Simulation summary

Compound	Symmetry	Method	Volume per atom [Å³/atom]	experiment
AgNiO2	C2/m	r2SCAN+U	11	AgNiO2 (R-3m): volume = 11.45 Å³/atom (diffraction)
Si3H(NH2)NCl7	P1	r2SCAN+D4	22	-
hexagonal Sr₃GaN₃	P6₃/m	HSE06 hybrid DFT	19	volume = 19.25 Å³/atom (235 K, diffraction)
Sr2MnTeO6	R-3	r2SCAN+U	13	-
tetragonal FeIr₃	I4/mmm	r2SCAN meta-GGA	14	-
monoclinic CuCrO(PO₄)	C2/c	r2SCAN+U	11	-
WMn3B4	Cm	DFT (PBE)	9	-
cubic NaNpF₆	Fm3̄m	r2SCAN meta-GGA	20	-
Sr2B2O5	P21	DFT (PBE)	14	Sr2B2O5 (P21/c): volume = 13.56 Å³/atom (diffraction)
orthorhombic La₂HSe₂Cl	Ibam	DFT (PBE)	23	-
hexagonal BaAuIn	P6̄2m	DFT (PBE)	30	-
FeB-type YNi	Pnma	r2SCAN meta-GGA	20	volume = 20.34 Å³/atom (diffraction)